Compound & Symmetry & Case & Method & Remark & Result & measured \\
\hline
Ga2SbBr & #187 & - & LDA & doubtful: it includes the strain energy of another functional's geometry & formation energy -0.15 eV per atom & - \\
intermetallic Ag5CuSn2 & #6 & - & LDA & - & lattice constant a 4.983 Å; lattice constant b 4.627 Å; lattice constant c 5.868 Å; density 10.31 g/cm³; mean distance to the nearest neighbour 2.815 Å; β of the conventional cell 90.35 ° & - \\
Li2SrSiO4 & #152 & +2.25% [11-20]/[1-100] shear strain & HSE06@PBE & - & theoretical band gap 6.47 eV & - \\
BiTaS2Se2 & #156 & - & PBE+D3(BJ) & - & lattice constant a 3.488 Å; lattice constant c 12.74 Å; density 7.572 g/cm³; mean distance to the nearest neighbour 2.661 Å & - \\
BaCu2SnSe4 & Ama2 & -3% biaxial strain in the (001) plane, other dimensions held & PBE & - & energy relative to the unstrained cell 14.69 meV/atom; mean in-plane stress, positive in tension -2.954 GPa & - \\
NiAs-type MoN & - & - & optB88-vdW & - & formation energy -0.80 eV per atom & MoN (phase not stated): formation enthalpy = -70 kJ/mol \\
HfZr2GeO8 & P-42m & at 7.5 GPa & PET-OMat-S (machine-learned potential) & - & volume 10.6 Å³ per atom & - \\
Cd3S2Se & #156 & (0001) in-plane biaxial strain of -3%, no out-of-plane cell relaxation & PBE & - & theoretical smallest direct gap 0.703 eV & - \\
potassium iron fluoride K3Fe2F7 & #139 & - & r²SCAN & - & magnetic moment 0.00 μB per atom & - \\
ordered Zr0.5Ti0.5Si & #26 & - & PET-OMat-S (machine-learned potential) & - & lowest optical phonon at the zone centre (negative if imaginary) 144.6 cm⁻¹ & - \\
alpha-Zr & - & - & PBEsol & - & density of states within about 0.2 eV of the Fermi level 1.022 states/eV per atom; mean Fermi velocity 3.340 10⁵ m/s & - \\
MgCuP & Pnma & +1% biaxial strain in the (100) plane & PBEsol & without LO-TO splitting & highest zone-center phonon 332 cm⁻¹ & - \\
SnGeSi4 & #2 & - & MACE-MPA-0 (machine-learned potential) & - & volume 23.1 Å³ per atom & - \\
tungsten molybdenum silicide W2MoSi6 & #21 & [001] axis strained uniaxially by -1.5% & r²SCAN+rVV10 & - & volume 13.2 Å³ per atom & - \\
CsCl-type FeAl & - & - & PBEsol & - & formation energy -0.36 eV per atom & formation enthalpy = -50 kJ/mol, or -0.26 eV/atom (thermochemical measurement) \\
scandium vanadium thallium carbide Sc3V3Tl2C2 & #115 & biaxially strained by +0.5% in the (110) plane & PET-OMat-S (machine-learned potential) & - & volume 16.3 Å³ per atom & - \\